Compound  Space group  Case  Method  Remark  Result  experimental value
ReNCl4  I4  +1.6% uniaxial strain along [001]  r²SCAN+rVV10  -  unit cell dimension a 8.149 Å; c-axis lattice parameter 4.079 Å; density 4.194 g/cm3; average nearest-neighbor distance 2.086 Å; minimum first-shell distance around Re 1.674 Å; longest Re bond length in the first coordination shell 1.674 Å  unstrained ReNCl4 (I4): a = 8.267, c = 4.051 Å (crystal structure determination)
Ta6CN2  P312  -  GGA-PBE  -  E_form -0.84 eV/atom  -
Al2GeSiO7  Cm  -  WC  doubtful  hole effective mass (harmonic mean over directions) 1.880 m_e  -
LiBr  P6_3/mmc  -  PBE+D2  -  atomic volume 19.6 Å³/atom  LiBr (Fm-3m): volume = 20.81 Å³/atom (diffraction)
CaCoNiSb2  I-4m2  -  MACE-MPA-0 (machine-learned potential)  -  atomic volume 20.2 Å³/atom  -
Sc2InAlN4  I-4m2  -0.8% isotropic strain within the (100) plane  PET-MAD-S 1.6 (machine-learned potential)  -  elastic strain energy 1.954 meV atom⁻¹; mean in-plane stress σ∥ (positive = tensile) -3.613 GPa  -
CoPt2NiSi2  R3m  at 10 gigapascals  r²SCAN  -  density of states N(E) averaged over approximately EF ± 0.2 eV 0.295 states/eV per atom  -
NbSn3O8  R-3m  at 2.5 GPa  SevenNet-0 (machine-learned potential)  -  atomic volume 11.2 Å³/atom  -
fcc Pd  -  -  WC  -  density of states N(E) averaged over approximately EF ± 0.2 eV 2.130 states/eV per atom; mean Fermi velocity ⟨vF⟩ 2.970 10⁵ m/s; elastic modulus C11 240.1 GPa; elastic modulus C12 184.1 GPa; elastic modulus C44 83.20 GPa  C11 = 227.1 GPa (cubic, single crystal), C12 = 176 GPa (cubic, single crystal, 298 K, adiabatic), C44 = 71.2 GPa (fcc, 0 K)
InAlPSb  Pmm2  +1.2% uniaxial strain along [001]  GGA-PBEsol  -  unit cell dimension a 4.189 Å; lattice parameter b 4.257 Å; c-axis lattice parameter 6.076 Å; density 4.515 g/cm3; average nearest-neighbor distance 2.525 Å; minimum first-shell distance around Al 2.439 Å  -
ScIn2GaO6  R3  -  WC  doubtful  hole effective mass (harmonic mean over directions) 1.709 m_e  -
γ-Zn3P2O8  -  [001], [010] shear strain component = +1.5%  PET-OMat-S (machine-learned potential)  -  elastic strain energy 0.278 meV atom⁻¹; shear stress component 0.447 GPa  -
HSnPO3  -  two-dimensional structure, in-plane uniaxial ε = +1.5%, ⊥ shortest lattice translation  r²SCAN  -  ionization potential (IP) 6.40 eV  -
ScTiGa2O6  R3  -  SevenNet-l3i5 (machine-learned potential)  without LO-TO splitting  maximum zone-center phonon frequency (no LO-TO splitting) 574 1/cm  -
CSi3  P3m1  +1.2% uniaxial strain along [0001]  GFN1-xTB (tight binding)  -  atomic volume 16.4 Å³/atom  -
La7Ni3  P6_3mc  +2% (10-10) biaxial strain, out-of-plane dimension fixed  optB86b-vdW  -  density of states N(E) averaged over approximately EF ± 0.4 eV 1.232 states/eV per atom  -
Na2YAuBr6  Fm-3m  -  revPBE  -  E_form -1.40 eV/atom  -
PtCoNiSi6  I4mm  at 6 gigapascals  revTPSS  -  density of states N(E) averaged over approximately EF ± 0.2 eV 0.129 states/eV per atom  -
Gd2RuAg3  P6_3/mmc  -  PBE+U  -  atomic volume 20.9 Å³/atom  -
Sc2GeHfO7  Cm  -1% biaxial strain in the (001) plane  r²SCAN  -  hole effective mass (harmonic mean over directions) 3.314 m_e; elastic strain energy 2.179 meV atom⁻¹; mean in-plane stress σ∥ (positive = tensile) -2.369 GPa  -
MoReSTe3  P3m1  at 2 gigapascals  PBE+D3(BJ)  -  atomic volume 20.8 Å³/atom  -
β-BeO  -  -1% isotropic strain within the (001) plane  GGA-PBEsol  -  unit cell dimension a 4.568 Å; c-axis lattice parameter 2.705 Å; density 2.944 g/cm3; average nearest-neighbor distance 1.614 Å; minimum first-shell distance around O 1.614 Å; longest O bond length in the first coordination shell 1.662 Å  unstrained BeO (beta, tetragonal, P42/mnm): density = 2.69 g/cm³; unstrained BeO (β, P42/mnm): a = 4.75, c = 2.74 Å (high-temperature phase, prepared at 2100 C, X-ray diffraction)
AlBNP  P-6m2  -  HSE06@PBE  -  theoretical electronic band gap 1.20 eV  -
VAlO3  R32  +1.5% (0001) biaxial strain, out-of-plane dimension fixed  AM05  -  total magnetic moment per atom 0.40 Bohr magnetons per atom  -
Li2Si  R-3m  uniaxial strain ∥ [0001]: -2%  GGA-PBEsol  -  unit cell dimension a 4.343 Å; c-axis lattice parameter 18.02 Å; density 1.420 g/cm3; average nearest-neighbor distance 2.479 Å; minimum first-shell distance around Li 2.571 Å; longest Li bond length in the first coordination shell 3.126 Å  unstrained Li2Si (C2/m): density = 1.364 g/cm³
Li3CuB4C4  P2/m  -  GGA-PBE  -  density 3.017 g/cm3; average nearest-neighbor distance 1.803 Å; unit cell dimension a 4.768 Å; lattice parameter b 2.765 Å; c-axis lattice parameter 7.458 Å; angle β between the conventional lattice vectors a and c 100.6 °  -
Sc2B3N5  R3m  -  GGA-PBEsol  -  atomic volume 8.8 Å³/atom  -
In3B3P5As  P3m1  uniaxial strain ∥ [0001]: +1%  MACE-MPA-0 (machine-learned potential)  -  atomic volume 18.9 Å³/atom  -
GeNiSi  F-43m  -  GGA-PBE  -  atomic volume 14.8 Å³/atom  -
CsCl-type CsH  Pm-3m  +0.75% shear strain between [110] and [001]  GGA-PBE  doubtful  average electron effective mass 0.38 m_e  -
Ga4InP3As2  Cm  -  GGA-PBEsol  -  E_form -0.32 eV/atom  -
Cd2HgS2Se  P3m1  -  PET-OMAD-S (machine-learned potential)  -  atomic volume 26.0 Å³/atom  -